Within r2SCAN+rVV10, I-Cu2WS4 (space group I-42m) is found to have a formation energy of -0.53 eV atom⁻¹.

Th₂PbN (space group P4/nmm) was studied in r2SCAN meta-GGA, where its theoretical band gap equals 0.00 eV.

TmAuSi (space group P6̄m2) was studied in r2SCAN meta-GGA, where its formation energy equals -0.88 eV atom⁻¹.

Si: silicon with 3 Si removed, in charge state −1, structure 7b7bd4 was studied in our DFT code (PBEsol), where its relative energy (starting structure = 0) equals -0.73 eV.

Within r2SCAN meta-GGA, Ca₂ZnGe₂OS₆ (space group P4̄2₁m) is found to have an average volume per atom of 21.5 A^3/atom.

Within r2SCAN meta-GGA, YNi₄Cd (space group F4̄3m) is found to have a formation energy of -0.31 eV atom⁻¹.

The (100) surface of rock-salt VC (space group Fm-3m) was studied in r2SCAN+rVV10, where its work function Φ equals 4.34 eV. In experiments on VC (Fm-3m), the work function is 3.85 eV (298 K).

Within DFT (PBE), AuNbS₂ (space group P6̄m2) is found to have a volumetric mass density of 7.75 g/cm3, an energy relative to competing phases of -35 meV per atom, an energy of cohesion of 4.87 eV atom⁻¹ and a density of states at the Fermi level of 0.10 per eV per atom.

Within VASP (PBE), AlGa₃As₂Sb₂ strained by +0.8% and capped with GaIn₃P₂As₂, cation layer first (remark: positive if it keeps its carrier in the second material) is found to have an offset between the valence band maxima of 0.396 eV and a CB offset of -0.215 eV.

the (0001) InGeSbO₆ surface (space group P312) was studied in r2SCAN+rVV10, where its valence band maximum below the vacuum level equals 7.75 eV.

CaAl₄ (space group Imma) was studied in r2SCAN meta-GGA, where its net magnetic moment μ equals 0.00 μB per atom.

Within r2SCAN meta-GGA, Mg₂OsSi₃ (space group P6₃/mmc) is found to have a net magnetic moment μ of 0.00 μB per atom.

Within DFT (PBE), LaCoSi (space group P4/nmm) is found to have a net magnetic moment μ of 0.11 μB per atom.

cubic perovskite RbCaH₃ (element: H, temperature: 600, vacancies: 2) was studied in PET-MAD corrected by r2SCAN, by classical dynamics (remark: an upper limit), where its log10 H self-diffusivity (or upper limit) in MD simulations with a DFT-corrected force field at T = 600 K and 2% H-site vacancy concentration equals -6.97 cm²/s and its log₁₀ σ_H (ionic, 600 K, 2% of H sites vacant, value or upper limit) equals -1.90 log₁₀ of S/cm.

Within BEEF-vdW, KNa₂Sc₂O₄F (space group R3̄m) is found to have an average volume per atom of 13.1 A^3/atom.

AgGaSnS₄ (space group I4̄) was studied in r2SCAN+rVV10, where its formation energy equals -0.54 eV atom⁻¹.

Within r2SCAN meta-GGA, La2OsSiAs (space group C2/m) (remark: the magnetic order is undecided) is found to have a net magnetic moment μ of 0.04 μB per atom.

Within DFT (PBE), TaTc (space group Pm3̄m) is found to have a volumetric mass density of 14.33 g/cm3, an energy relative to competing phases of -153 meV per atom, an energy of cohesion of 8.01 eV atom⁻¹ and a density of states at the Fermi level of 0.24 per eV per atom.

LiCu₂I₃ (space group P3m1) was studied in r2SCAN+rVV10, where its average volume per atom equals 28.1 A^3/atom.

α-CsPbI₃ (space group Pm3̄m) was studied in r2SCAN+rVV10, where its average volume per atom equals 49.3 A^3/atom. Experimentally, CsPbI3 (Pnma) has a volume of 47.46 Å³/atom (295 K, diffraction).

The (0001) surface of BaGaSiH (space group P3m1) was studied in r2SCAN+rVV10 (remark: may be polar), where its surface formation energy equals 0.91 J m-2.

CuGaS₂–CuAlS₂ alloy (39% CuAlS₂) doped with Zn to 10^19 cm⁻³ and grown at 950 °C at anion share 1 and copper share 1 was studied in VASP (PBEsol), where its log10 of the compensating charge density in e/cm³ equals 17.93 and its thermodynamic supersaturation equals -0.577 eV.

Cs₂PtF₆ (space group Fm3̄m) was studied in r2SCAN meta-GGA, where its volumetric mass density equals 5.18 g/cm3, its energy relative to competing phases equals -70 meV per atom and its energy of cohesion equals 3.75 eV atom⁻¹.

Within r2SCAN meta-GGA, LiZnAlF6 (space group P2) is found to have an average volume per atom of 9.9 A^3/atom.

Within r2SCAN meta-GGA, NiP₂ (space group Pnnm) (spin-unpolarized) is found to have an average volume per atom of 13.7 A^3/atom. In the lab, NiP2 (C2/c) shows a volume of 14.59 Å³/atom (diffraction).

ZrTi2Si (space group I-4) was studied in r2SCAN meta-GGA, where its net magnetic moment μ equals 0.00 μB per atom.

Ruddlesden–Popper Sr₃Ti₂O₇ was studied in r2SCAN meta-GGA, where its average volume per atom equals 12.9 A^3/atom. As measured, it has a volume of 12.92 Å³/atom (diffraction).

CsCdPO₄ (space group P6₃) was studied in r2SCAN meta-GGA, where its net magnetic moment μ equals 0.00 μB per atom.

Within r2SCAN meta-GGA, K2Na8Ba2O7 (space group P-3m1) is found to have a volumetric mass density of 3.39 g/cm3, an energy relative to competing phases of 17 meV per atom and an energy of cohesion of 3.41 eV atom⁻¹.

Within r2SCAN meta-GGA, SrMg₂N₂ (space group P3̄m1) is found to have a volumetric mass density of 3.80 g/cm3, an energy relative to competing phases of -30 meV per atom and an energy of cohesion of 3.83 eV atom⁻¹.

BaHf(BO3)2 (space group R-3) was studied in r2SCAN with spin-orbit coupling, ΔSCF scaled to measurement, where its A-band (¹S_0 → ³P_1) absorption energy EA of trivalent bismuth equals 3.52 eV.

Pb(AsF₆)F₃ (space group P1̄) was studied in optB86b-vdW, where its average volume per atom equals 13.8 A^3/atom.